formula  space group  system  measured  method  remark  result
rutile SnO2  -  -  band gap 3.6 eV (n-type)  GW (G₀W₀@PBEsol)  -  theoretical minimum direct band gap 2.733 eV
chalcopyrite-type CuPN2  -  uniaxial [001] strain of +2.4%  -  r2SCAN  without LO-TO splitting  highest optical phonon frequency at Γ 1010 1/cm
LaYNi8Ge2  Immm  -  -  HSE12  -  atomic volume 14.1 Å³ per atom
GaIn4N5  I-4m2  -  -  PBEsol  -  incompressibility 144 GPa
RaSr2Se3  P-3m1  -  -  r2SCAN  -  lowest optical phonon frequency at Γ (imaginary shown as negative) 58.21 1/cm; mean electronic dielectric constant ε_∞ 4.712; polarization-averaged long-wavelength refractive index 2.171; optical birefringence (extraordinary minus ordinary) 0.013
Al5PBi2Sb2  R3m  +1.6% biaxial strain in the (0001) plane  -  r2SCAN  -  unit-cell parameter a 4.389 Å; c lattice constant 52.61 Å; density ρ 4.696 g cm⁻³; ⟨d_NN⟩ 2.618 Å; smallest first-neighbour distance of bismuth 2.714 Å; maximum first-shell bond length around bismuth 2.744 Å
MoP  Pnma  -  -  PBEsol  -  D(E) averaged from about 0.2 eV below to about 0.2 eV above E_F 0.522 states/eV per atom
Mn2AlB2 MAB phase  -  uniaxial [100] strain of +2%  unstrained Mn2AlB2 (Cmmm): ordered moment 0.71 μB (for Mn, 1.6 K, neutron powder diffraction)  LDA  -  D(E) averaged from about 0.2 eV below to about 0.2 eV above E_F 0.658 states/eV per atom; spin polarisation of the electronic states near the Fermi level 19.33 %; largest single-site spin moment (m_max) 0.295 μ_B
ZnIn4P4S  R3m  -  -  MS1  -  average electron effective mass 0.10 m_0
BaCaLaNbO6  I-4  -  -  r²SCAN+D3(BJ)-ATM  -  atomic volume 15.1 Å³ per atom
Rb2TiCl6  P-3m1  -  -  CAM-B3LYP  -  theoretical bandgap 6.46 eV
Cs2AgCl7  I4/mmm  -  -  MACE-MPA-0 (machine-learned potential)  -  incompressibility 12 GPa
WNi2Ag  P4/mmm  -  -  r²SCAN-L  doubtful: it includes the strain energy of another functional's geometry  formation energy 0.13 eV per atom
TiMo3Si2C6  P3m1  -0.75% uniaxial strain along [0001]  -  MACE-MPA-0 (machine-learned potential)  -  lowest optical phonon frequency at Γ (imaginary shown as negative) -126.8 1/cm
Co2TiSi2  I4/mmm  -  -  PBEsol  -  elastic constant C33 361.3 GPa; elastic constant C44 89.54 GPa; orientationally averaged unscreened plasma frequency 4.372 eV; unscreened plasma energy in the basal plane 3.672 eV; ω_p ∥ c 5.511 eV; product of resistivity and electron mean free path, averaged over directions 10.99 10⁻¹⁶ Ω m²
ordered TaGe0.5Si1.5  Cm  at the lattice parameters of W2GeSi3  unstrained TaGe0.5Si1.5 (alloy): band gap 0 eV (metallic, no gap)  HSE06  -  theoretical bandgap 0.00 eV
La3In2  Immm  (010) plane strained biaxially by -2.4%  -  r2SCAN  -  lowest optical phonon frequency at Γ (imaginary shown as negative) -33.92 1/cm
PtCu3Al4  P4/mmm  -  -  HSE06  -  formation energy -0.42 eV per atom
AgCuGa2  I4/mmm  -  -  r²SCAN+D3(BJ)-ATM  -  atomic volume 15.1 Å³ per atom
rock-salt ZnO  Fm-3m  +1% uniaxial strain along [001]  unstrained ZnO (P63mc): highest zone-centre phonon 551.7 cm⁻¹ (single crystal, 10 K, inelastic neutron scattering)  rigid-ion Morse (force field)  without LO-TO splitting  highest optical phonon frequency at Γ 343 1/cm
Mg2Pb3S5  R-3m  -  -  PBEsol  without LO-TO splitting  highest optical phonon frequency at Γ 317 1/cm
Ba2Cu  P-3m1  -  -  r2SCAN  -  density ρ 3.825 g cm⁻³; ⟨d_NN⟩ 3.232 Å; unit-cell parameter a 4.699 Å; c lattice constant 7.678 Å; Cu-site bond length averaged over the 6 nearest neighbours 3.232 Å
Ca2NbO4  I4/mmm  -  -  PBEsol  -  formation energy -2.84 eV per atom
TiNiGa  P-62m  (10-10) plane strained biaxially by +1%  -  HSE06  -  theoretical bandgap 0.00 eV
YbNi4Zn  F-43m  -  -  HSE06  -  theoretical bandgap 0.00 eV
CdCuOS  P4/nmm  (100) plane strained biaxially by +1.5%  -  r²SCAN+SOC  -  atomic volume 16.5 Å³ per atom
BaCu4Sb2  Cmmm  -  -  MS-PBEl  -  atomic volume 21.0 Å³ per atom
IrAl  P4/mmm  -  IrAl (Pm-3m): formation enthalpy -185.5 kJ/mol, or -0.9613 eV/atom (powder, direct synthesis calorimetry)  PBEsol  -  formation energy -0.94 eV per atom
La2RhNiB2N2  P-4m2  -  -  SCAN  -  atomic volume 13.3 Å³ per atom
Mo2Ag2Cu  I4mm  under an applied pressure of 12 GPa  -  PBEsol  -  D(E) averaged from about 0.2 eV below to about 0.2 eV above E_F 0.645 states/eV per atom
MoSe2  R-3m  -  -  r²SCAN-L  -  D(E) averaged from about 0.2 eV below to about 0.2 eV above E_F 0.378 states/eV per atom; Fermi velocity averaged over the Fermi surface 3.358 10⁵ m/s
TiNbMoIr  F-43m  -  -  SevenNet-l3i5 (machine-learned potential)  -  atomic volume 16.2 Å³ per atom